DFT results

Q: What does GGA-PBEsol give for Li2O (space group Fm-3m) (at 5 GPa) (remark: without LO-TO splitting)?
A: The top optical phonon is 569 cm-1.
As measured, Li2O (antifluorite, Fm-3m) at ambient pressure has a highest zone-centre phonon of 520 cm⁻¹ (powder, Raman spectroscopy).